Computed values

Na₂InHf₂N₄F in #166, temperature: 300
functional: HSE06
lattice part of the thermal conductivity parallel to c at 300 K (Boltzmann transport theory, HSE06 hybrid DFT): 2.04 W/(m K)

LiMg₂AlSe₄ in #121, temperature: 300
functional: HSE06
lattice part of the thermal conductivity parallel to c at 300 K (Boltzmann transport theory, HSE06 hybrid DFT): 13.16 W/(m K)

MgWO₄ in #12, temperature: 300
functional: HSE06
lattice part of the thermal conductivity parallel to c at 300 K (Boltzmann transport theory, HSE06 hybrid DFT): 2.02 W/(m K)

GaSi₂P in #160, temperature: 300
functional: HSE06
lattice part of the thermal conductivity parallel to c at 300 K (Boltzmann transport theory, HSE06 hybrid DFT): 58.21 W/(m K)

GaSbO₄ in #65, temperature: 300
functional: HSE06
lattice part of the thermal conductivity parallel to c at 300 K (Boltzmann transport theory, HSE06 hybrid DFT): 44.54 W/(m K)

PdPt₄S₅ in #131, temperature: 300
functional: HSE06
lattice part of the thermal conductivity parallel to c at 300 K (Boltzmann transport theory, HSE06 hybrid DFT): 33.14 W/(m K)

2H-MoS₂, temperature: 300
functional: HSE06+D3
lattice part of the thermal conductivity parallel to c at 300 K (Boltzmann transport theory, HSE06 hybrid DFT): 7.85 W/(m K)
expt.: thermal conductivity 4.75 W/(m K) (along c, 295 K, time-domain thermoreflectance)

ordered Mg₀.₂₅Zn₀.₇₅O in #221, temperature: 300
functional: HSE06
lattice part of the thermal conductivity parallel to c at 300 K (Boltzmann transport theory, HSE06 hybrid DFT): 12.43 W/(m K)

KCuO₂ in #63, temperature: 300
functional: HSE06
lattice part of the thermal conductivity parallel to c at 300 K (Boltzmann transport theory, HSE06 hybrid DFT): 14.90 W/(m K)

ZrSn₂O₆ in #31, temperature: 300
functional: HSE06
lattice part of the thermal conductivity parallel to c at 300 K (Boltzmann transport theory, HSE06 hybrid DFT): 22.47 W/(m K)

brannerite-type MgV₂O₆, temperature: 300
functional: HSE06
lattice part of the thermal conductivity parallel to c at 300 K (Boltzmann transport theory, HSE06 hybrid DFT): 2.33 W/(m K)

Mg₂Zr₂(TeO₆)(BO₃)₂ in #5, temperature: 300
functional: HSE06
lattice part of the thermal conductivity parallel to c at 300 K (Boltzmann transport theory, HSE06 hybrid DFT): 6.97 W/(m K)

Zn₃HfTaN₅ in #4, temperature: 300
functional: HSE06
lattice part of the thermal conductivity parallel to c at 300 K (Boltzmann transport theory, HSE06 hybrid DFT): 14.48 W/(m K)

zinc-blende BeSe in F-43m, temperature: 300
functional: HSE06
lattice part of the thermal conductivity parallel to c at 300 K (Boltzmann transport theory, HSE06 hybrid DFT): 109.42 W/(m K)

BaAu₂SnTe₄ in #20, temperature: 300
functional: HSE06
lattice part of the thermal conductivity parallel to c at 300 K (Boltzmann transport theory, HSE06 hybrid DFT): 0.28 W/(m K)

Be7O6S in R3, temperature: 300
functional: HSE06
lattice part of the thermal conductivity parallel to c at 300 K (Boltzmann transport theory, HSE06 hybrid DFT): 69.76 W/(m K)

Os₈Al₄Ge₃Si₆ in #15, temperature: 300
functional: HSE06
lattice part of the thermal conductivity parallel to c at 300 K (Boltzmann transport theory, HSE06 hybrid DFT): 2.09 W/(m K)

Tl₂La₂Ag₄ThTe₈ in #12, temperature: 300
functional: HSE06
lattice part of the thermal conductivity parallel to c at 300 K (Boltzmann transport theory, HSE06 hybrid DFT): 0.27 W/(m K)

CaTaNbO₄ in #28, temperature: 300
functional: HSE06
lattice part of the thermal conductivity parallel to c at 300 K (Boltzmann transport theory, HSE06 hybrid DFT): 34.72 W/(m K)

GeS₂ in #137, temperature: 300
functional: HSE06+D3
lattice part of the thermal conductivity parallel to c at 300 K (Boltzmann transport theory, HSE06 hybrid DFT): 1.53 W/(m K)

ordered In₀.₂Ga₀.₈N in #82, temperature: 300
functional: HSE06
lattice part of the thermal conductivity parallel to c at 300 K (Boltzmann transport theory, HSE06 hybrid DFT): 82.11 W/(m K)
expt.: In0.2Ga0.8N (alloy, P63mc): thermal conductivity 4.7 W/(m K) (film, doped, 125 nm, along c, 295 K, time-domain thermoreflectance)

GaGeSiP in #160, temperature: 300
functional: HSE06
lattice part of the thermal conductivity parallel to c at 300 K (Boltzmann transport theory, HSE06 hybrid DFT): 84.81 W/(m K)

Ga₂OF₄ in #14, temperature: 300
functional: HSE06
lattice part of the thermal conductivity parallel to c at 300 K (Boltzmann transport theory, HSE06 hybrid DFT): 4.83 W/(m K)

HgAl₂SiAs₄ in #31, temperature: 300, grain: 50
functional: HSE06
lattice part of the thermal conductivity parallel to c at 300 K (Boltzmann transport theory, HSE06 hybrid DFT): 6.86 W/(m K)
proportion of κ_lat remaining with grain-boundary scattering in 50 nm grains at 300 K (HSE06 hybrid functional): 37 %

Be₂GeS₄ in #121, temperature: 300, grain: 20
functional: HSE06
lattice part of the thermal conductivity parallel to c at 300 K (Boltzmann transport theory, HSE06 hybrid DFT): 33.49 W/(m K)

ZnGa₂GeP₄ in #82, temperature: 300
functional: HSE06
lattice part of the thermal conductivity parallel to c at 300 K (Boltzmann transport theory, HSE06 hybrid DFT): 57.64 W/(m K)

MgIr2S4 in Fd-3m, temperature: 300
functional: HSE06
lattice part of the thermal conductivity parallel to c at 300 K (Boltzmann transport theory, HSE06 hybrid DFT): 33.63 W/(m K)

RaHfO₃ in #221, temperature: 300
functional: HSE06
lattice part of the thermal conductivity parallel to c at 300 K (Boltzmann transport theory, HSE06 hybrid DFT): 12.42 W/(m K)

beta-B₂O₃ in #36, temperature: 300
functional: HSE06
lattice part of the thermal conductivity parallel to c at 300 K (Boltzmann transport theory, HSE06 hybrid DFT): 125.50 W/(m K)
expt.: B2O3 (amorphous): thermal conductivity 0.52 W/(m K) (298 K, hot-wire)

Bi₂Ti₂O₇ in #4, temperature: 300
functional: HSE06
lattice part of the thermal conductivity parallel to c at 300 K (Boltzmann transport theory, HSE06 hybrid DFT): 1.07 W/(m K)

RaNiO₃ in #194, temperature: 300
functional: HSE06
lattice part of the thermal conductivity parallel to c at 300 K (Boltzmann transport theory, HSE06 hybrid DFT): 56.39 W/(m K)

La₂(SO₄)(SeO₃)₂ in #15, temperature: 300
functional: HSE06
lattice part of the thermal conductivity parallel to c at 300 K (Boltzmann transport theory, HSE06 hybrid DFT): 1.08 W/(m K)